Calculated properties

Within r2SCAN+rVV10, rocksalt calcium monotelluride is found to have a density of 4.35 g/cm³, an energy above competing phases of -998 meV/atom and a cohesive energy of 4.29 eV/atom. Experimentally, it has a density of 4.33 g/cm³ (B1) and a cohesive energy of 662 kJ/mol (heats of formation).
Within PBE, TlSi2Te (P-3m1, trigonal) is found to have a volume of 29 Å³/atom.
Within r2SCAN+rVV10, Al2Se3 (Cc) is found to have a volume of 25 Å³/atom. As measured, it has a volume of 24.63 Å³/atom (diffraction).
Within PBE, CdSc3N (Pm-3m, cubic) is found to have a volume of 18 Å³/atom.
Within r2SCAN+rVV10, copper dichloride (CuCl2) (P21/c, monoclinic) is found to have a computed band gap of 0.8 eV.
Within optB86b-vdW, ZrBr2Cl (C2/m, monoclinic) is found to have a net moment of 0.0 μB/atom.
Within G0W0 from r2SCAN (without spin-orbit coupling, for such light atoms), hexagonal KSF is found to have a computed least direct gap by G0W0 with spin-orbit coupling of 12.76 eV and a computed excess of the least direct gap over the band gap by G0W0 with spin-orbit coupling of 0.00 eV.
Within r2SCAN+rVV10, La2CaSe4 (P4/mmm, tetragonal) is found to have a volume of 31 Å³/atom.
disodium manganate (Na2MnO4) (Cmcm, orthorhombic) was studied in r2SCAN+U, where its energy of formation equals -1.6 eV/atom. In experiments on Na2MnO4 (phase not stated), the formation enthalpy is -1156 kJ/mol (298 K).
Tl5YS4 (P2/m) was studied in r2SCAN+rVV10, where its density equals 7.35 g/cm³ and its cohesive energy equals 3.75 eV/atom.
Within HSE06, PaBiBa2O6 (R-3, rhombohedral) is found to have a computed band gap of 4.0 eV.
Within r2SCAN, harmonic, calcium yttrium aluminate (CaYAlO4) (P4/nmm, tetragonal) is found to have a lowest optical phonon at Γ (negative if imaginary) by r2SCAN of 91 cm⁻¹, a highest phonon at Γ without the LO shift by r2SCAN of 804 cm⁻¹, a lowest phonon among the waves that double the cell (negative if imaginary) by r2SCAN of -89 cm⁻¹, a most imaginary phonon (negative, or 0 if there is none) by r2SCAN of -89 cm⁻¹ and a top of the phonon spectrum by r2SCAN of 868 cm⁻¹.
Within r²SCAN, AlAu2Na (P63/mmc, hexagonal) is found to have a computed band gap of 0.0 eV.
Sr2TcO4 (I4/mmm) (bands: r2scan, kelvin: 600) was studied in r2SCAN+DMFT on the frontier bands at 600 K, paramagnetic, where its paramagnet's gap by DMFT on the frontier bands equals 1.5 eV, its paramagnet's lasting local moment along one axis by DMFT on the frontier bands equals 2.9 μB and its instantaneous local moment along one axis by DMFT on the frontier bands equals 2.92 μB.
HfNiS2 (Pnma, orthorhombic) was studied in r²SCAN, where its net moment equals 0.0 μB/atom.
Ba3K2S6 (Pmm2, orthorhombic) was studied in r2SCAN+rVV10, where its energy of formation equals -1.7 eV/atom.
ScCd2AgTe4 (R3m, rhombohedral) was studied in r²SCAN, where its energy of formation equals -0.7 eV/atom.
Within r2SCAN+rVV10, CoScC2 (P4/nmm, tetragonal) is found to have a volume of 10 Å³/atom.
Within r2SCAN+U, RuNiCl6 (P312, trigonal) is found to have a net moment of 0.0 μB/atom.
Within r²SCAN, Mg2KAs2 (I4/mmm, tetragonal) is found to have a density of 3.16 g/cm³, an energy above competing phases of 102 meV/atom, a cohesive energy of 2.68 eV/atom and a states at Fermi level of 0.46 per eV per atom.
GaAu2La (Cmcm, orthorhombic) was studied in PBE, where its volume equals 22 Å³/atom.
alpha-Zn2BaP2 was studied in DD-RSH-CAM with spin-orbit coupling, where its computed band gap equals 0.9 eV.
Within r²SCAN, Ti2SiP (P21/m, monoclinic) is found to have an energy of formation of -0.9 eV/atom.
Within PBE, Mg3Yb2Er2 (I4/mmm, tetragonal) is found to have a shear modulus of 17 GPa and a Young's modulus of 43 GPa.